Calculated properties

Fe2Pt3Ni3 [Pmm2] by PET-OMat-S (machine-learned potential) (remark: without LO-TO splitting) → highest optical phonon frequency at Γ 241 cm-1
ZnCd3S2Se2 [Pm], (001) in-plane biaxial strain of +2.4% by PBEsol → longest S bond length in the first coordination shell 2.579 angstrom, out-of-plane strain normal to (001) -2.012 %
Zn5CdS6 [P3m1], P = 0.5 GPa by PBEsol → effective mass of electrons 0.17 m_e
HfTiO4 [P21/c] by HSE06 → calculated E_gap 3.75 eV; vs measured: HfTiO4 (orthorhombic, Pbcn): optical gap = 3.42 eV (nanostructure, nanocrystalline sputtered film, allowed indirect transition, optical transmission)
Heusler AlNi2Mn, uniaxial [001] strain of +3% by SevenNet-0 (machine-learned potential) → E_strained − E_unstrained 0.479 meV atom⁻¹, uniaxial stress (tension positive) 0.387 GPa
Rb4HCl3 [P4/mmm], (100) in-plane biaxial strain of -0.5% by PBE0@PBE → calculated E_gap 5.05 eV
CuPt-ordered In2PAs [R3m] by PBE (remark: doubtful: so small a gap may close between the k-points) → calculated E_gap 0.09 eV
PdRuGe2 [Pmc2_1] by r2SCAN → D_calc 9.544 g/cm^3, average nearest-neighbor distance 2.477 angstrom, unit-cell parameter a 3.236 angstrom, b lattice parameter 6.530 angstrom, lattice parameter c 5.809 angstrom, average nearest-neighbor distance at the 10-coordinate Ru site 2.712 angstrom
LiNbO3-type TaLiO3, initial space group R3c by MACE-MPA-0 (machine-learned potential) → formation energy from the elements -2.88 eV/atom; vs measured: formation enthalpy = -1416 kJ/mol (rhombohedral, powder, 298 K, oxide melt solution calorimetry with thermochemical cycle)
cubic perovskite TiPbO3 by PBE → unit-cell parameter a 3.969 angstrom, D_calc 8.050 g/cm^3, average nearest-neighbor distance 2.149 angstrom, min. Ti–1NN distance 1.984 angstrom, longest Ti bond length in the first coordination shell 1.984 angstrom; vs measured: a = 3.97 Å (cubic); TiPbO3 (P4mm): density = 7.9 g/cm³ (single crystal)
Sr2ZrPbO6 [P4/mmm] by PBE → formation energy from the elements -2.40 eV/atom
rhombohedral CsGeCl3 by GW (G0W0 from LDA) → calculated minimum vertical band gap 3.703 eV
10H-ZnS by SevenNet-0 (machine-learned potential) → atomic volume 20.2 Å3/atom; vs measured: volume = 19.76 Å³/atom (10-layer polytype, diffraction)
MgZnO2 [I-42d], +1% biaxial strain in the (100) plane by PBEsol → E_strained − E_unstrained 0.622 meV atom⁻¹, ⟨σ_∥⟩ (tension positive) 0.892 GPa
VCuBr2F [P2/m] by PBEsol+U → maximum local spin moment 2.693 Bohr magnetons
Sn3Hf3N8 [P-6], using the Ge3Sn3N8 cell parameters by HSE06 (remark: doubtful: a control may not isolate what it is meant to, or may not be quite as described) → calculated minimum vertical band gap 2.406 eV
PbCr2GeI2, nanosheet, biaxial in-plane strain ε = +1% by PBEsol → maximum local spin moment 3.634 Bohr magnetons
Ti2MoVSi4 [Pmm2], -3% biaxial strain in the (010) plane by PBE → atomic volume 13.9 Å3/atom
rock-salt SnP [Fm-3m], uniaxial [001] strain of -3% by PBEsol (remark: without LO-TO splitting) → highest optical phonon frequency at Γ 218 cm-1
AlNi [R-3m], (0001) in-plane biaxial strain of -0.8% by LDA → atomic volume 11.5 Å3/atom; vs measured: unstrained AlNi (Pm-3m): volume = 11.96 Å³/atom (diffraction)
MoVS2Se2 [P3m1], -1.2% biaxial strain in the (0001) plane by PBE+D3(BJ) → maximum local spin moment 0.708 Bohr magnetons, E_strained − E_unstrained 3.879 meV atom⁻¹, ⟨σ_∥⟩ (tension positive) -2.822 GPa
Ba2OsAlO6 [Fm-3m] by LDA (remark: not the ground state) → calculated E_gap 0.00 eV
PdFe3 [P-6m2] by PET-OMat-S (machine-learned potential) → bulk modulus B 158 GPa
Fe2SeTe, nanosheet by PBEsol (remark: doubtful) → D(E) averaged from about 0.2 eV below to about 0.2 eV above E_F 0.486 states/eV per atom, electron spin polarization in an energy window around E_F -30.76 %